Calculated properties

With rigid-ion Morse (force field), we obtain for ZrTiO4 (P-4m2) (at 5 GPa) (remark: without LO-TO splitting) a highest phonon wavenumber at q = 0 (without LO–TO splitting) of 931 cm-1. In the lab, ZrTiO4 (alloy, Pbcn) at ambient pressure shows a highest zone-centre phonon of 799 cm⁻¹ (Raman spectroscopy). Calculations on MgO (magnesium oxide) (+1.5% (111) biaxial strain) with PBEsol yield a lattice parameter a of 4.244 angstrom, a density ρ of 3.502 g cm⁻³, an average nearest-neighbor distance of 2.122 angstrom, a shortest Mg–X distance (X in the first shell) of 2.122 angstrom, a largest Mg–ligand distance in the first coordination shell of 2.122 angstrom and a perpendicular strain ε⊥ along the (111) normal of -0.539 %. When unstrained MgO (face-centred cubic, Fm-3m) is measured, a = 4.213 Å. When unstrained MgO (magnesia, Fm-3m) is measured, the density is 3.58 g/cm³. With PBEsol, we obtain for intermetallic AuCuSn₂ (P-3m1) (-1.6% (10-10) biaxial strain) an atomic volume of 20 Å³ per atom. With PBEsol, we obtain for SbAlPAs (Pmm2) a B0 of 55 GPa.